First-principles data

* Cu2CdSnTe4 (I-42m), Bi substituting for Cd, 1 in 4: DFT-HSE06 theoretical widest DOS gap near the Fermi level E_F 0.396 eV, theoretical energy separation between the highest filled and lowest empty states 0.000 eV
* Al3 As1 P2 (No. 115): DFT-HSE06 theoretical widest DOS gap near the Fermi level E_F 2.104 eV, theoretical energy separation between the highest filled and lowest empty states 2.104 eV
* Ba2 Lu1 O6 Sb1 (No. 225), neutral point defect He_{i}, 40-atom cell: DFT-PBEsol theoretical widest DOS gap near the Fermi level E_F 3.518 eV, theoretical energy separation between the highest filled and lowest empty states 3.518 eV
* lutetium pyrogermanate (Lu2Ge2O7) (No. 12): CAM-B3LYP theoretical widest DOS gap near the Fermi level E_F 8.899 eV, theoretical energy separation between the highest filled and lowest empty states 8.899 eV
* rhombohedral Ga7Te10 (R32), gold on the tellurium site (site 2 of 5), substitution level 1/20: DFT-PBEsol theoretical widest DOS gap near the Fermi level E_F 0.502 eV, theoretical energy separation between the highest filled and lowest empty states 0.000 eV
* wurtzite magnesium telluride (No. 186): DFT (LDA) theoretical widest DOS gap near the Fermi level E_F 2.257 eV, theoretical energy separation between the highest filled and lowest empty states 2.257 eV; vs observed: band gap 3.49 eV (β, wurtzite, direct)
* In7GaP7As (Pm), neutral In vacancy (site 5 of 7), 32-atom cell: DFT-HSE06 (remark: doubtful: a hybrid seldom loses a moment, so this one has probably kept a false state from its start) theoretical widest DOS gap near the Fermi level E_F 0.938 eV, theoretical energy separation between the highest filled and lowest empty states 0.000 eV, cell spin magnetic moment 0.000 μ_B, highest spin moment of any atom 0.001 μ_B
* Y6ScInN8 (P2/m): HISS theoretical widest DOS gap near the Fermi level E_F 1.999 eV, theoretical energy separation between the highest filled and lowest empty states 1.999 eV
* Au3 P7 Sn1 (No. 11): PBEsol0 (remark: doubtful) theoretical widest DOS gap near the Fermi level E_F 1.054 eV, theoretical energy separation between the highest filled and lowest empty states 1.054 eV
* Zn8S5SeTe2 (P3m1), neutral Zn vacancy (site 3 of 8), 48-atom cell: DFT-HSE06 theoretical widest DOS gap near the Fermi level E_F 1.135 eV, theoretical energy separation between the highest filled and lowest empty states 0.000 eV, highest spin moment of any atom 0.110 μ_B
* anticotunnite lithium oxide, point defect As_{O}, 1 in 16: SCAN0 theoretical widest DOS gap near the Fermi level E_F 3.893 eV, theoretical energy separation between the highest filled and lowest empty states 2.653 eV, cell spin magnetic moment 1 μ_B, highest spin moment of any atom 0.370 μ_B; vs observed: undoped Li2O (Fm-3m): optical gap 6.6 eV (optical absorption)
* Cd3 O4 Zn1 (No. 31): DFT-HSE06 theoretical widest DOS gap near the Fermi level E_F 1.309 eV, theoretical energy separation between the highest filled and lowest empty states 1.309 eV; vs observed: Cd3 O4 Zn1 (alloy, Fm-3m): optical gap 2.8 eV
* Cd1 Mg2 O4 Zn1 (No. 6), neutral point defect V_{O} (site 1 of 8), 64-atom cell: DFT-r2SCAN theoretical widest DOS gap near the Fermi level E_F 1.753 eV, theoretical energy separation between the highest filled and lowest empty states 1.753 eV
* S1 Se1 Te1 Zn3 (No. 44): r2SCAN+D4 theoretical widest DOS gap near the Fermi level E_F 1.649 eV, theoretical energy separation between the highest filled and lowest empty states 1.649 eV
* Ag4TiTe4 (I-42m), Hf substituting for Ti, 1 in 4: GW (G0W0@PBEsol) theoretical widest DOS gap near the Fermi level E_F 2.129 eV, theoretical energy separation between the highest filled and lowest empty states 2.129 eV
* Be1 Hg3 S4 (No. 121), point defect Bi_{Hg} (site 1 of 2), 1 in 24: DFT-PBEsol theoretical widest DOS gap near the Fermi level E_F 0.586 eV, theoretical energy separation between the highest filled and lowest empty states 0.000 eV